Simulation summary

Q: What does r2SCAN give for MoNb3Ru5Ti in Pm (+3% uniaxial strain along [100])?
A: The density of states N(E) averaged over approximately EF ± 0.2 eV is 0.685 states/eV per atom.

Task: estimate the rev-vdW-DF2 result for FNSn2 in Pmn21.
Answer: mean atomic volume 18.9 Å³ per atom

Q: What does PET-OMat-S (machine-learned potential) give for WC-type HfS?
A: The mean atomic volume is 17.1 Å³ per atom.

Task: estimate the r2SCAN result for CuCo in P3m1.
Answer: density of states N(E) averaged over approximately EF ± 0.2 eV 0.458 states/eV per atom, mean Fermi speed 5.691 10⁵ m/s, spin polarization near the Fermi level -38.70 % and maximum local spin moment 1.861 μ_B

Task: estimate the r2SCAN result for TiNbRu2 in Fm-3m.
Answer: mean Fermi speed 3.523 10⁵ m/s

Task: estimate the MACE-MPA-0+D3(BJ) (machine-learned potential) result for AsBiSTe2 in R3m.
Answer: mean atomic volume 28.8 Å³ per atom

Task: estimate the PBEsol result for NaLaTi2O6 in P4/mmm (+3.38% shear strain between [110] and [001]) (remark: doubtful).
Answer: effective mass of electrons 0.60 m_e

Q: What does r2SCAN give for AlFeO5Sr2 in Ima2?
A: The magnetic moment is 0.00 μB/atom.

Measurements on unstrained AlGeMn (P4/nmm) find an ordered moment of 1.4 μB (powder, for Mn, neutron diffraction).
Q: What does PBEsol give for Cu2Sb-type AlGeMn in P4/nmm (-1% uniaxial strain along [001])?
A: The density of states N(E) averaged over approximately EF ± 0.2 eV is 0.557 states/eV per atom, the spin polarization near the Fermi level is -54.09 %, the maximum local spin moment is 1.741 μ_B, the strain energy per atom is 1.081 meV atom⁻¹ and the uniaxial stress (tension positive) is -2.269 GPa.

Task: estimate the r2SCAN result for CuIn in Pm-3m (remark: doubtful).
Answer: mean Fermi speed 11.26 10⁵ m/s

In the lab, OZn (P63mc) shows a band gap of 3.44 eV.
Task: estimate the LDA (VWN) result for OZn.
Answer: computed minimum vertical band gap 0.717 eV

Task: estimate the PBE result for CaAl2Si2 in P-3m1.
Answer: formation energy per atom -0.30 eV per atom

Task: estimate the HSE03 result for a free-standing 2D crystal of FeI2 (-1.2% biaxial strain in its plane).
Answer: maximum local spin moment 3.572 μ_B

Task: estimate the r2SCAN result for HfO6SnZn2 in R3 (+1.6% biaxial strain in the (10-10) plane).
Answer: computed VBM–CBM gap 3.00 eV

Q: What does PBEsol give for CrMoO6 in P4mm?
A: The formation energy per atom is -1.75 eV per atom.

Experiment gives GaN (P63mc) a band gap of 3.4 eV (2H).
Q: What does GW (G0W0 from PBE) give for GaN?
A: The computed VBM–CBM gap is 3.13 eV.

Task: estimate the PBE result for AlGaIn2O6 in P-6m2 (+1.5% biaxial strain in the (11-20) plane).
Answer: unit-cell parameter a 3.355 Å, cell length c 12.30 Å, theoretical density 5.931 g/cc, mean NN distance 1.997 Å, shortest center-to-vertex distance in the In coordination polyhedron 2.211 Å and maximum distance from In to its first-shell neighbors 2.235 Å

Task: estimate the PBEsol result for Ta2Co12P7 in P-6.
Answer: theoretical density 9.311 g/cc, mean NN distance 2.191 Å, unit-cell parameter a 8.735 Å, cell length c 3.471 Å and first-shell ⟨d⟩ at the Ta site 2.813 Å

In experiments on MnPtSb (F-43m), the ordered moment is 4.02 μB (for Mn, XMCD sum rules).
Q: What does PBEsol give for MnPtSb in P4/nmm?
A: The spin polarization near the Fermi level is 22.52 %, the maximum local spin moment is 3.639 μ_B and the energy relative to the ordered F-43m structure is 243.9 meV atom⁻¹.

Q: What does r2SCAN give for Li2Mg in Fd-3m (+2% biaxial strain in the (001) plane, other dimensions held) (remark: without LO-TO splitting)?
A: The ω_max(Γ) is 482 1/cm.

Q: What does LDA give for a free-standing 2D crystal of In2Te3 (+1.5% biaxial strain in its plane)?
A: The work function Φ is 5.59 eV.

Q: What does GW (G0W0 from PBE) give for BiO4Sb in Cmmm (+2.4% uniaxial strain along [010])?
A: The computed VBM–CBM gap is 1.79 eV.

Q: What does LDA give for C6Mo3Ta2W in Cm (remark: doubtful: it includes the strain energy of another functional's geometry)?
A: The formation energy per atom is -0.16 eV per atom.

Task: estimate the r2SCAN+rVV10 result for Al4NiTi in Amm2 (+1.5% shear strain between [100] and [001]).
Answer: density of states N(E) averaged over approximately EF ± 0.2 eV 0.495 states/eV per atom, strain energy per atom 1.010 meV atom⁻¹ and shearing stress 1.502 GPa